First-principles data

| crystal | symmetry | case | measured | method | remark | result |
|---|---|---|---|---|---|---|
| AgZnVSO3 | P1 | - | - | r2SCAN | - | bulk elastic modulus 43 GPa |
| BaIrGe$_{2}$ | R$\bar{3}$m | - | - | optB86b-vdW+U | - | DOS within ~0.2 eV of E$_{F}$ 0.619 states/eV per atom; average v$_{F}$ 4.061 10⁵ m/s |
| BaLaNi$_{2}$As$_{2}$ | P$\bar{3}$m1 | - | - | SCAN | doubtful: it includes the strain energy of another functional's geometry | E$_{form}$ -0.99 eV per atom |
| SrPtO3 | Cmcm | - | - | DD-r2SCANH | - | computed lowest direct band-gap energy E$_{dir}$ 2.863 eV |
| CdHg2ZnTe3S | Cm | - | - | MACE-MPA-0 (machine-learned potential) | - | E$_{form}$ -0.33 eV per atom |
| tetradymite-type Sb2SeTe2 | R-3m | at 3 GPa | Sb2SeTe2 (R-3m) at ambient pressure: band gap = 0.34 eV (296 K, optical transmission) | rVV10 | - | computed electronic band gap 0.00 eV |
| MgCdSn2P2As2 | P1 | - | - | HSE06 | - | V/N 26.6 Å^3/atom |
| CsMgI$_{3}$ | P6$_{3}$/mmc | - | - | HSE06 | without LO-TO splitting | maximum zone-center phonon frequency (no LO-TO splitting) 265 cm^-1 |
| NbIrSn | F-43m | - | - | PBEsol | doubtful | m$_{h}$* (harmonic average over directions) 0.380 m_0 |
| Pb$_{6}$GeSn$_{5}$ | P3m1 | - | - | r2SCAN | - | DOS within ~0.4 eV of E$_{F}$ 0.223 states/eV per atom |
| Pb6S5 | C2/m | -1% biaxial strain in the (001) plane | - | HSE06 | - | strain energy E$_{s}$ 0.844 meV atom⁻¹; half-trace of the in-plane stress tensor (compression negative) -0.489 GPa |
| SrRhSn | P4/nmm | uniaxial [110] strain of +3%, laterally clamped | - | r2SCAN | - | computed electronic band gap 0.00 eV |
| WV$_{5}$N$_{3}$ | P3m1 | - | - | PBEsol | - | wavenumber of the lowest-lying optical phonon at the Brillouin zone centre (negative if imaginary) 14.23 cm^-1 |
| W$_{2}$Al | I4/mmm | lattice fixed to that of V$_{2}$Al | - | HSEsol+SOC | without LO-TO splitting | maximum zone-center phonon frequency (no LO-TO splitting) 401 cm^-1 |
| ScTaN$_{2}$O | Fmm2 | - | - | LDA | - | E$_{form}$ -2.08 eV per atom |
| Ca$_{2}$Mg$_{2}$Au$_{4}$AlGa | C222 | -1.5% (010) biaxial strain | - | PET-OMat-S (machine-learned potential) | - | strain energy E$_{s}$ 1.899 meV atom⁻¹; half-trace of the in-plane stress tensor (compression negative) -0.912 GPa |